Computed values

The (100) facet of Sc<sub>2</sub>AlN<sub>3</sub> (space group No. 36) (16.0 Å thick film) was studied in PBEsol, where its CBM depth below vacuum equals 1.84 eV.
An atomically thin sheet of Bi<sub>2</sub>Te<sub>3</sub> (space group No. 166) (2-layer-thick film) was studied in PBEsol+D3(BJ), where its CBM depth below vacuum equals 4.34 eV. In experiments on Bi2Te3 (R-3m), the electron affinity is 5.2 eV.
Within PBEsol, the (001) facet of Na<sub>3</sub>AsS<sub>4</sub> (space group No. 114) (14.4 Å thick film) is found to have a CBM depth below vacuum of 4.25 eV.
Within PBEsol, the (11-20) surface of CdHg4Te5 (space group R3m) (9.2 Å film) is found to have a CBM depth below vacuum of 4.24 eV.
The (11-20) facet of w-BN (12.8 Å thick film) was studied in PBEsol, where its CBM depth below vacuum equals 2.80 eV. In experiments on BN (cubic, F-43m), the electron affinity is -0.3 eV.
An atomically thin sheet of Sb<sub>2</sub>Se<sub>2</sub>Te (at an in-plane biaxial strain of +1.5%) was studied in revPBE (remark: doubtful), where its CBM depth below vacuum equals 4.40 eV.
Within WC, the (001) surface of rock-salt YN (space group Fm-3m) (9.8 Å film) is found to have a CBM depth below vacuum of 2.73 eV.
The (100) surface of ZrSiO4 (space group I41/amd) (9.9 Å film) was studied in PBE0@PBE, where its CBM depth below vacuum equals 2.02 eV.
Within PBEsol, an atomically thin sheet of BiSbTe<sub>3</sub> is found to have a CBM depth below vacuum of 4.41 eV.
An atomically thin sheet of BiSbSeTe<sub>2</sub> (space group No. 160) (1 monolayer) was studied in PBE+D3(BJ) (remark: doubtful), where its CBM depth below vacuum equals 4.37 eV.
Within LDA+U, the (10-10) facet of wurtzite ZnO (space group No. 186) (8.4 Å thick film) is found to have a CBM depth below vacuum of 5.09 eV. Measurements on the (10-10) surface of ZnO (P63mc) find an electron affinity of 4.6 eV ((10-10) face).
Within PBE0@PBE, the (11-20) facet of AgBiS<sub>2</sub> (space group No. 166) (8.1 Å thick film) is found to have a CBM depth below vacuum of 3.32 eV.
Within PBEsol, the (100) surface of HgMg4Te5 (space group I-4) (20.4 Å film) is found to have a CBM depth below vacuum of 4.16 eV.
The (100) facet of SnCd<sub>2</sub>F<sub>6</sub> (space group No. 139) (5.9 Å thick film) was studied in PBE, where its CBM depth below vacuum equals 4.11 eV.
Within LDA, the (11-20) surface of Ga2AlAsSb2 (space group P3m1) (8.5 Å film) is found to have a CBM depth below vacuum of 4.22 eV.
An atomically thin sheet of ordered In<sub>0.5</sub>Ga<sub>0.5</sub>S (space group No. 160) (1 monolayer) was studied in vdW-DF (remark: doubtful), where its CBM depth below vacuum equals 4.79 eV.
The (10-10) facet of wurtzite LiCl (10.2 Å thick film) was studied in PBE, where its CBM depth below vacuum equals 1.72 eV.
Within r2SCAN+D3(BJ), a sheet of MoSeTe (space group R3m) (3 layers) (remark: doubtful) is found to have a CBM depth below vacuum of 5.53 eV.
Within PBEsol, the (010) facet of In<sub>2</sub>AlSb<sub>2</sub>As (space group No. 44) (19.9 Å thick film) is found to have a CBM depth below vacuum of 4.24 eV.
A sheet of SnSb2Te4 (space group R-3m) (2 layers) was studied in HSEsol, where its CBM depth below vacuum equals 4.54 eV.
Within vdW-DF-cx, an atomically thin sheet of Sn<sub>2</sub>GeSe<sub>6</sub> (space group No. 12) (1 monolayer) is found to have a CBM depth below vacuum of 5.53 eV.
Within HSE06, the (111) facet of Cu<sub>2</sub>O (space group No. 224) (7.5 Å thick film) is found to have a CBM depth below vacuum of 3.87 eV. Experimentally, Cu2O (cuprite, Pn-3m) has an electron affinity of 3.1 eV (300 K, approximate value).
Within PBE, the (010) facet of AlGa<sub>5</sub>P<sub>6</sub> (space group No. 8) (17.5 Å thick film) is found to have a CBM depth below vacuum of 4.25 eV.
The (11-20) facet of MgZnPI (space group No. 156) (4.3 Å thick film) was studied in PBEsol, where its CBM depth below vacuum equals 3.36 eV.